A neutral vacancy on the tin sublattice (VSn) in orthorhombic Zr₅Zn₂Sn [Fmmm] (periodic cell with 32 atoms) was studied in DFT (PBEsol), where its mean outward NN displacement Δr around the defect equals -0.061 Å and its max. displacement of host atoms equals 0.196 Å.

Within DFT-LDA, a neutral Rh vacancy (site 1 of 3) in Ir2Rh3 [P-1] (30-atom cell, Rh-rich) (remark: doubtful: it includes the strain energy of another functional's geometry) is found to have a ΔE_f of 2.67 eV.

An arsenic-on-selenium substitution (AsSe) (site 1 of 2) in a sheet of ZrSe₂I₂ (1-in-12 replacement) was studied in DFT (PBEsol), where its CBM depth below vacuum equals 4.99 eV.

Within DFT (r2SCAN), tetragonal Ti₅RuFe₄ [P4/mmm] is found to have a ΔH_f of -0.35 eV per atom.

The (001) surface of tetragonal V₂MoO₆ [P4₂/mnm] (8.2 Å thick layer) was studied in DFT (PBEsol), where its mean NN distance equals 1.853 Å, its separation of the film's two opposite outermost atomic planes equals 7.013 Å and its minimum nearest-neighbour distance equals 1.798 Å.

A neutral vacancy on the zirconium sublattice (VZr) (site 1 of 3) in tetragonal Zr₃NbAl₁₂ [P4mm] (64-atom supercell, referenced to the pure elements) was studied in r2SCAN+SOC, where its ΔE_f equals 2.80 eV.

monoclinic W₃Se₅Te [Cm] was studied in HSE06+D3, where its density equals 9.344 g/cm3, its mean NN distance equals 2.535 Å, its a equals 5.722 Å, its lattice constant b equals 9.909 Å, its unit-cell edge length c equals 6.991 Å and its β (conventional cell) equals 105.6 deg.

A sheet of SnHfSe3 [P21/m] (2 layers) was studied in rVV10, where its CBM depth below vacuum equals 4.85 eV.

A neutral Cu vacancy (next to 12 Cu) in Cu7Zn [Fm-3m] (32-atom cell) was studied in DFT (r2SCAN), where its electronic DOS in a window of about ±0.4 eV centered on the Fermi energy equals 0.295 states/eV per atom.

orthorhombic Ti₂MoC₃ [Pnma] was studied in DFT (r2SCAN), where its cell volume per atom equals 10.1 Å³/atom.

Neutral boron in an interstitial position (Bᵢ) in monoclinic Mg₃Zn₈Ga [Cm] (periodic cell with 36 atoms) was studied in DFT-LDA, where its electronic DOS in a window of about ±0.4 eV centered on the Fermi energy equals 0.269 states/eV per atom.

Within r2SCAN+rVV10, a neutral O vacancy (2-fold site) in NaBiHf2O6 [R3] (40-atom cell) is found to have a calculated width of the largest electronic gap close to E_F of 1.559 eV and a calculated energy of the lowest unoccupied state relative to the highest occupied state of 1.559 eV.

Within DFT (r2SCAN), hexagonal IrZnIn₂ [P6₃/mmc] is found to have an electronic DOS in a window of about ±0.4 eV centered on the Fermi energy of 0.219 states/eV per atom.

Within MACE-MPA-0 (machine-learned potential), HfAu [Pmma] is found to have a cell volume per atom of 19.5 Å³/atom.

A neutral vacancy on the fluorine sublattice (VF) in trigonal SrSnF₆ [P312] (periodic cell with 24 atoms) was studied in DFT (r2SCAN) (remark: doubtful), where its maximum local spin moment equals 0.150 Bohr magnetons.

Within DFT (r2SCAN), the (101) surface of tetragonal Sr₄IrAu [P4/mmm] (12.7 Å thick layer) is found to have a surface formation energy of 0.46 J m⁻².

Within hybrid DFT (HSE06), the (100) surface of MnCo3 [I4/mmm] (8.6 Å film) (remark: doubtful: it includes the strain energy of another functional's geometry) is found to have a surface formation energy of 1.39 J m⁻².

tetragonal Cu₈Ni₄In₃Sn [I4mm] was studied in SOGGA11, where its electronic DOS in a window of about ±0.4 eV centered on the Fermi energy equals 0.448 states/eV per atom.

Within PET-OMat-S (machine-learned potential), the (11-20) surface of SrNi2Ge [R-3m] (8.2 Å film) is found to have a surface formation energy of 1.07 J m⁻².

Within DFT (r2SCAN), Fe substituting for Rh in NbRhNi8Al2 [P4/mmm] (1 in 4) is found to have an a of 3.615 Å, a unit-cell edge length c of 10.63 Å, a mean dopant–neighbour distance over the 12 closest atoms of 2.575 Å and a change in average atomic volume of -0.286 %.

Within hybrid DFT (HSE06), a neutral tellurium antisite on the calcium site (TeCa) in rhombohedral Ca₃LaY₃Te₈ [R3̄m] (periodic cell with 30 atoms) (remark: doubtful: the cell, or its vacuum, may be too small for this result) is found to have an electronic DOS in a window of about ±0.4 eV centered on the Fermi energy of 0.214 states/eV per atom.

Within r2SCAN+SOC, tetragonal Pt₉Pd₂Zn [P4/mmm] is found to have an electronic DOS in a window of about ±0.4 eV centered on the Fermi energy of 1.089 states/eV per atom.

The (110) surface of cubic LaPt [Fm3̄m] (16.8 Å thick layer) was studied in WC, where its electronic DOS in a window of about ±0.2 eV centered on the Fermi energy equals 0.599 states/eV per atom.

ScVO3 [R3c] was studied in DFT (r2SCAN), where its ΔH_f equals -3.25 eV per atom.

FePd3Ni2 [P2/m] was studied in HSE12 (remark: doubtful: it relaxed to a cell whose proportions differ from the given one's by over 8%), where its magnetization M equals 1.02 μB/atom.

Within DFT (r2SCAN), trigonal Ge₉Si₇ [P3m1] is found to have an a of 3.924 Å and a unit-cell edge length c of 25.78 Å.

PtPd5 [P-6m2] was studied in PET-OMAD-S (machine-learned potential), where its cell volume per atom equals 14.7 Å³/atom.

Within DFT (PBEsol), orthorhombic InAlP₂ [Aem2] is found to have a calculated width of the largest electronic gap close to E_F of 1.440 eV and a calculated energy of the lowest unoccupied state relative to the highest occupied state of 1.440 eV. In the lab, In0.5Al0.5P (zincblende random alloy, F-43m) shows a smallest direct gap of 2.6 eV (film, low-temperature optical absorption).

Within DFT (r2SCAN), the (110) surface of tetragonal Au₂GaSb [I4̄2d] (11.2 Å thick layer) (remark: doubtful: the cells may differ in a second way, such as a distortion that only some of them made, so their differences needn't come from the stated change) is found to have a vacuum work function of 4.64 eV.

ZrAuCu2Ni2 [Imm2] was studied in EAM (force field), where its polycrystalline shear modulus in the Voigt-Reuss-Hill approximation equals 54.11 GPa, its VRH-averaged elastic modulus E equals 145.4 GPa, its highest Γ-point phonon frequency of the simulation cell equals 371.8 1/cm, its alloy formation enthalpy from the F4̄3m parent compounds ZrAuCu₄ and ZrAuNi₄ equals 8.839 meV atom⁻¹, its ν (Hill average) equals 0.344 and its polycrystalline longitudinal sound velocity equals 4.575 km/s.

A (110) film of W6Ag (about 8 Å thick ({521} on the underlying cubic axes), with Ta for the outermost W) was studied in DFT-LDA, where its vacuum work function equals 4.03 eV.

Within r2SCAN+rVV10, the (110) surface of V2NiCu [P4/mmm] (3.5 Å film) is found to have an electronic DOS in a window of about ±0.2 eV centered on the Fermi energy of 1.577 states/eV per atom.